Crystal, Case, experiment, Theory, Cell volume per atom [Å3/atom]
alpha-germanium monotelluride, external pressure of 3 GPa, GeTe (Fm-3m) at ambient pressure: volume 27.16 Å³/atom (diffraction), LDA, 24.1